Simulation summary

- ThSbTe (Immm, orthorhombic): r²SCAN+rVV10 cell volume per atom 32.6 Å3/atom
- Ru2Mg2Ge (I4/mmm, tetragonal): r²SCAN hyperbolic window width ΔE 0.00 eV, CIE 1976 a,b chroma 3, CIE 1976 lightness (L*) 74, a* 1, color coordinate b* 3, minimum principal-axis plasma energy ħω_p,min 2.93 eV
- NbCsBr6 (F-43m, cubic): r²SCAN+rVV10 formation enthalpy -1.30 eV per atom
- Ti2O4·3H2O (C2, monoclinic): r²SCAN+rVV10 cell volume per atom 8.2 Å3/atom
- ZnB2N2 (P-3m1, trigonal): r²SCAN+rVV10 minimum principal-axis plasma energy ħω_p,min 0.02 eV, solar absorptance of a flat surface 56 %, plasmonic FOM (−Re ε/Im ε) at 633 nm 0.00, power reflection coefficient at 633 nm 10 %
- CaCl2 (I-42d): HSE cell volume per atom 38.2 Å3/atom [experimental value: CaCl2 (Pnnm): volume 28.09 Å³/atom (diffraction)]
- ThGeO4 (P-43m, cubic): r²SCAN magnetization M 0.00 Bohr magnetons per atom
- P2TeO7 (P-1, triclinic), gap: G0W0: the Bethe-Salpeter equation (on r²SCAN's bands) S_1 exciton binding energy (BSE) 0.876 eV, first bright exciton energy above S_1 0.000 meV, energy of the first non-dark singlet exciton relative to the lowest singlet 0.000 meV, total oscillator strength of the first bright excitonic transition 2.46 per nm³, oscillator strength of the first bright exciton along its strongest polarization direction 7.4 per nm³, E(S_1) − E(T_1) 691.5 meV
- Mn3Cd2O8 (C2/m, monoclinic): r²SCAN+U electron band mass 1.65 m0
- Al2OsRu (Fm-3m, cubic): GGA-PBEsol cell volume per atom 13.3 Å3/atom
- Nb2ThCaO8 (C2, monoclinic): HSE calculated E_g (direct) 5.49 eV
- LiNaS (P4/nmm, tetragonal), temperature: 300, carriers: holes, doping: 19: r²SCAN hole mobility μ_h at 300 K along the second-highest-mobility axis (AMSET) 7 cm2/V·s, relative contribution of polar optical phonons to hole scattering in the pure crystal at 300 K 96 %, AMSET carrier mobility at a p-type doping level of 10¹⁹ cm⁻³ and T = 300 K 7 cm2/V·s, AMSET electrical conductivity at 300 K for a hole concentration of 10¹⁹ cm⁻³ 11 S/cm, peak p-type ZT at 300 K with an assumed lattice thermal conductivity 0.45, deformation potential E_def of the valence band 2.6 eV
- SiClF2 (P-1, triclinic), gap: HSE06, wavelength: 589, thickness: 500: an independent-particle absorption spectrum (r²SCAN, shifted to HSE06's gap) calculated absorption onset offset E_onset − E_g 0.02 eV, real refractive index (589 nm) 1.66, birefringence Δn at 589 nm 0.215
- AuSbS2 (P21): r²SCAN+rVV10 magnetization M 0.00 Bohr magnetons per atom
- K3OBr (Pm-3m, cubic): r²SCAN+rVV10 maximum phonon frequency ω_max at the Gamma point (no NAC) 270 cm⁻¹, ν (strongest IR line) 270 cm⁻¹, strongest IR peak intensity normalized to the sum of all IR intensities 70 %, maximum IR mode intensity 874 km/mol per formula unit, total IR intensity per unit volume 9.15 km/mol per Å³
- TiBaSi3O9 (P63, hexagonal): HSE calculated bandgap 5.27 eV
- Ru2LaGe2 (I4/mmm, tetragonal): r²SCAN intraband plasma energy at the r2SCAN level 3.98 eV, line resistivity at 8 nm linewidth and 300 K (square cross-section, r2SCAN) 21.4 μΩ cm, electrical resistivity due to phonon scattering at 77 K, calculated with Ziman's formula and the r2SCAN functional 3.28 μΩ cm, r2SCAN phonon-limited TCR at 300 K 0.36 % per K, Drude relaxation time at 300 K (r2SCAN) 15.9 fs, ρ_max/ρ_min over crystal directions 2.73
- RuOsGe3 (Pbcn): r²SCAN, of the electrons alone, at long wavelengths optical refractive index 4.648, Δn 0.214
- Al4CuPt2 (R-3m, rhombohedral): r²SCAN crystal density 8.81 g/cm³, signed distance to the hull of all other phases (positive above) 15 meV/atom, cohesive energy E_c 5.07 eV per atom, total density of states (TDOS) at E_F 0.30 per eV per atom
- LiHg3 (P63/mmc): r²SCAN+rVV10 crystal density 12.30 g/cm³, signed distance to the hull of all other phases (positive above) 1 meV/atom, cohesive energy E_c 1.18 eV per atom, total density of states (TDOS) at E_F 0.27 per eV per atom
- Be2Ga2O5 (C2221): r²SCAN ε_elec from r2SCAN 3.52
- Ca2TlSbTe4 (Cmmm, orthorhombic): PBEsol, on the structure from rev-vdW-DF2 clamped-ion dielectric permittivity within GGA-PBEsol 19.57
- Pb2Ag3Li3 (R3m, rhombohedral): r²SCAN magnetization M 0.00 Bohr magnetons per atom
- Be2LiNaF6 (C2/c, monoclinic): r²SCAN cell volume per atom 9.8 Å3/atom